r2SCAN+U predicts that CaTaWO6 [P42nm] (remark: without LO-TO splitting) has a highest zone-center phonon of 870 cm⁻¹.
r2SCAN+U gives BiMn3(BO3)4 [C2, no. 5] (remark: without LO-TO splitting) a highest zone-center phonon of 1314 cm⁻¹.
r2SCAN predicts that BeSiAsP [Cc, no. 9] (remark: without LO-TO splitting) has a highest zone-center phonon of 582 cm⁻¹.
r2SCAN predicts that InP4N7 [Pmn2_1, no. 31] (remark: without LO-TO splitting) has a highest zone-center phonon of 1323 cm⁻¹.
r2SCAN gives CaSc(BO3)2 [R-3, no. 148] (remark: without LO-TO splitting) a highest zone-center phonon of 1219 cm⁻¹.
r2SCAN predicts that CsCuO2 [Cmcm, no. 63] (remark: without LO-TO splitting) has a highest zone-center phonon of 680 cm⁻¹.
r2SCAN predicts that LiCaAs [Pnma] (remark: without LO-TO splitting) has a highest zone-center phonon of 387 cm⁻¹.
r2SCAN predicts that monoclinic SrAl2O4 (remark: without LO-TO splitting) has a highest zone-center phonon of 898 cm⁻¹.
r2SCAN+rVV10 gives Li3VO4·8H2O [P1, no. 1] (remark: without LO-TO splitting) a highest zone-center phonon of 3337 cm⁻¹.
r2SCAN gives HfCoGa [P-62m, no. 189] (remark: without LO-TO splitting) a highest zone-center phonon of 247 cm⁻¹.
r2SCAN gives SrCuF4 [Cmc21] (remark: without LO-TO splitting) a highest zone-center phonon of 531 cm⁻¹.
r2SCAN+rVV10 predicts that CsDyCdTe3 [Cmcm, no. 63] (remark: without LO-TO splitting) has a highest zone-center phonon of 169 cm⁻¹.
r2SCAN gives TlRaIO6 [P312, no. 149] (remark: without LO-TO splitting) a highest zone-center phonon of 684 cm⁻¹.
r2SCAN gives Li2BeCl4 [Pnma] (remark: without LO-TO splitting) a highest zone-center phonon of 604 cm⁻¹.
r2SCAN+U+rVV10 predicts that C2H14Mn2N2O10P2 [P1, no. 1] (remark: without LO-TO splitting) has a highest zone-center phonon of 3542 cm⁻¹.
In the lab, MgTi2O5 (alloy, Cmcm) shows a highest zone-centre phonon of 784.4 cm⁻¹ (Raman). r2SCAN predicts that MgTi2O5 [Cmc2_1, no. 36] (remark: without LO-TO splitting) has a highest zone-center phonon of 806 cm⁻¹.